DFT results

tetragonal Ag2InBSe4 [I-4]; HSE; computed band-gap energy: 1.5 eV
tetragonal CaMnFeSi2 [I-4m2]; r²SCAN; computed band-gap energy: 0.0 eV
orthorhombic LaMg4Pd [Pmma]; r²SCAN; computed band-gap energy: 0.0 eV
orthorhombic Cd3TeSe2 [Fdd2]; G0W0 with spin-orbit coupling; computed band-gap energy: 1.5 eV
orthorhombic ScNi4P3 [Pnma]; r²SCAN; computed band-gap energy: 0.0 eV
In2Si2O7 [C2/m]; HSE; computed band-gap energy: 4.8 eV
orthorhombic Sc2HfO5 [Pnma]; G0W0 with spin-orbit coupling; computed band-gap energy: 5.0 eV
pyrite-type GeO2; r²SCAN; computed band-gap energy: 1.9 eV [experiment: GeO2 (amorphous): optical gap = 5.63 eV]
rhombohedral perovskite LaAlO3; DD-r2SCANH with spin-orbit coupling; computed band-gap energy: 6.2 eV [experiment: band gap = 5.6 eV (single crystal, optical measurement)]
cubic Ba3Bi5O12 [Ia-3d]; HSE; computed band-gap energy: 0.0 eV
monoclinic SmBi3S6 [P2_1/m]; HSE (remark: 4f levels left out); computed band-gap energy: 1.8 eV
orthorhombic MnInAlS4 [Pnma]; r²SCAN; computed band-gap energy: 1.1 eV